First-principles data

MACE-MPA-0 (machine-learned potential) gives Cs2AgInCl6 double perovskite a formation energy of -1.51 eV/atom.
r2SCAN+D4 gives a 2D sheet of skippenite (Bi2Se2Te) (1 layer) (remark: doubtful: it includes the strain energy of another functional's geometry) a formation energy of -0.30 eV/atom.
Experiment gives the (100) surface of Ga2O3 (C2/m) an electron affinity of 4 eV (single crystal, (100) face, photoemission spectroscopy). PBE predicts that the (100) surface of β-Ga2O3 [C2/m] (6.0 Å film) has an electron affinity of 4.80 eV.
MACE-MPA-0 (machine-learned potential) predicts that Rb2Al2As2O7 [Imm2, no. 44] has a highest zone-centre vibration of the computed cell of 859.9 cm⁻¹.
In experiments on Mg0.5Zn0.5O (alloy), the band gap is 4.5 eV (film). r2SCAN gives neutral interstitial Li in ordered Mg0.5Zn0.5O [P3m1, no. 156] (under +1.5% of biaxial strain in the (0001) plane, 36-atom cell) a computed widest gap near the Fermi level of 2.291 eV and a computed gap between filled and empty levels of 0.000 eV.
LDA gives a neutral Ta vacancy in TaWC2 [Pmm2] (32-atom cell) a density of states within about 0.4 eV of the Fermi level of 0.448 states/eV per atom.
PBE predicts that ordered Zr0.5Ti0.5O2 (100) [Pmma, no. 51] (9.7 Å film) (remark: doubtful: it includes the strain energy of another functional's geometry) has a surface energy of 0.71 J/m2.
r2SCAN+rVV10 predicts that Nb3W2C2N3 [P3m1] has a density of states within about 0.4 eV of the Fermi level of 0.141 states/eV per atom.
PBEsol gives Rb substituting for Cs in CsKSBr3I3 [R3m] (1 in 4) a lattice constant a of 7.624 Å, a lattice constant c of 18.74 Å, a mean distance from the doped site to its 12 nearest neighbours of 3.786 Å and a change in volume per atom of -0.779 %.
TPSS gives a neutral Mg vacancy defect (site 1 of 2) in Mg2Pb3SnS6 [P3m1, no. 156] (36-atom cell, from the pure elements) (remark: doubtful: it includes the strain energy of another functional's geometry) a formation energy of 3.12 eV.
r2SCAN gives C15 YAl2 a density of states within about 0.4 eV of the Fermi level of 0.468 states/eV per atom.
LDA predicts that Mg3Cu5 [C222, no. 21] has a volume of 13.3 Å³/atom.
PBEsol predicts that a neutral Mg vacancy defect in cubic perovskite RbMgF3 [Pm-3m, no. 221] (40-atom cell) has a net spin moment of the cell of 2 μB and a largest spin moment on one atom of 0.192 μB.
revTPSS gives YInO3 [Pm, no. 6] (remark: doubtful: it includes the strain energy of another functional's geometry) an energy of mixing from Y2O3 and In2O3 in the P21/m structure of 22.47 meV/atom.
PBEsol gives Ba incorporated on the K sublattice in KTaO3 [Pm-3m, no. 221] (25% Ba) a lattice constant a of 4.012 Å, a mean distance from the doped site to its 12 nearest neighbours of 2.819 Å and a change in volume per atom of 1.877 %.
vdW-DF-cx gives Bi incorporated on the Nb sublattice (next to 2 S and 4 Se) in NbSSe [Pm, no. 6] (25% Bi) a density of states within about 0.4 eV of the Fermi level of 0.492 states/eV per atom.
LAK predicts that AgAu4CuSn6 [R3] (remark: doubtful: it includes the strain energy of another functional's geometry) has an energy of mixing from Au5CuSn6 and Ag5CuSn6 in the R-3 structure of -1.177 meV/atom.
WC predicts that WSiC2 (11-20) [R3m, no. 160] (4.6 Å film) (remark: doubtful: it includes the strain energy of another functional's geometry) has a surface energy of 2.27 J/m2.
PBEsol predicts that Pd4Se4TeS3 [P1] (remark: doubtful: the cell and its end members may not have kept one structure) has an energy of mixing from PdSeS and PdSeTe in the Pca21 structure of 25.53 meV/atom.
PBE gives a neutral H interstitial in Sc2AlN3 [P2/m] (24-atom cell) a largest shift of a host atom of 0.416 Å.
PBE predicts that PtNiSi2 (110) [P4mm, no. 99] (4.6 Å film) has a density of states within about 0.2 eV of the Fermi level of 0.231 states/eV per atom.
PBE gives CoAl3 [Pm-3m] a computed band gap of 0.00 eV.
r2SCAN predicts that Ti2HgSn (110) [Pmmm, no. 47] (7.3 Å film) has a density of states within about 0.2 eV of the Fermi level of 1.107 states/eV per atom.
SevenNet-0 (machine-learned potential) gives Pd incorporated on the Pt sublattice (site 4 of 4) in Zr3TiPt4Si4 [Pm, no. 6] (1 in 8) a substitution energy of 0.45 eV.